AlNiPtZn [I4̄m2, #119] by PBEsol (remark: without LO-TO splitting) -> highest phonon wavenumber at q = 0 (without LO–TO splitting) 299 1/cm
Ga4AlPAs4 [R3m], -0.75% biaxial strain in the (0001) plane by r2SCAN (remark: without LO-TO splitting) -> highest phonon wavenumber at q = 0 (without LO–TO splitting) 439 1/cm
CoMo₃Rh₂ [P6̄m2, #187] by r2SCAN (remark: without LO-TO splitting) -> highest phonon wavenumber at q = 0 (without LO–TO splitting) 220 1/cm
Fe₄NiPt [Cmmm, #65] by HSE06 (remark: without LO-TO splitting) -> highest phonon wavenumber at q = 0 (without LO–TO splitting) 281 1/cm
GeLiNO [R3m, #160] by PBEsol (remark: without LO-TO splitting) -> highest phonon wavenumber at q = 0 (without LO–TO splitting) 779 1/cm
Be4CdTe5 [I-4m2], +1.6% uniaxial strain along [001] by PET-OMat-S (machine-learned potential) (remark: without LO-TO splitting) -> highest phonon wavenumber at q = 0 (without LO–TO splitting) 505 1/cm
CaGe₂IrRu [I4̄m2, #119] by r2SCAN (remark: without LO-TO splitting) -> highest phonon wavenumber at q = 0 (without LO–TO splitting) 275 1/cm
Ti5Al [Cmmm] by HSE06 (remark: without LO-TO splitting) -> highest phonon wavenumber at q = 0 (without LO–TO splitting) 296 1/cm
gamma-trisilicon tetranitride [Fd3̄m, #227], +1.5% uniaxial strain along [111] by r2SCAN (remark: without LO-TO splitting) -> highest phonon wavenumber at q = 0 (without LO–TO splitting) 966 1/cm; vs measured: unstrained Si3N4 (P63/m): highest zone-centre phonon 1047 cm⁻¹ (Raman)
Ag₃Li [Pm3̄m, #221] by rev-vdW-DF2 (remark: without LO-TO splitting) -> highest phonon wavenumber at q = 0 (without LO–TO splitting) 296 1/cm
MgO₈P₂Sn [C2/m, #12], -1% biaxial strain in the (100) plane by r2SCAN (remark: without LO-TO splitting) -> highest phonon wavenumber at q = 0 (without LO–TO splitting) 1252 1/cm
Al₂As₃PSr₃ [C2, #5], +1.2% uniaxial strain along [100] by HSE06 (remark: without LO-TO splitting) -> highest phonon wavenumber at q = 0 (without LO–TO splitting) 394 1/cm
GeLi₂SSe₂ [Imm2, #44] by r2SCAN (remark: without LO-TO splitting) -> highest phonon wavenumber at q = 0 (without LO–TO splitting) 369 1/cm
BaCa₂OP₂Sr [I4mm, #107], +0.5% uniaxial strain along [001] by r2SCAN (remark: without LO-TO splitting) -> highest phonon wavenumber at q = 0 (without LO–TO splitting) 384 1/cm
HfPd₆Zn [P4/mmm, #123], +0.75% biaxial strain in the (001) plane by PBEsol (remark: without LO-TO splitting) -> highest phonon wavenumber at q = 0 (without LO–TO splitting) 215 1/cm
antimony sulfide bromide (SbSBr) [C2/m, #12], at 4 GPa by r2SCAN+D3(BJ) (remark: without LO-TO splitting) -> highest phonon wavenumber at q = 0 (without LO–TO splitting) 331 1/cm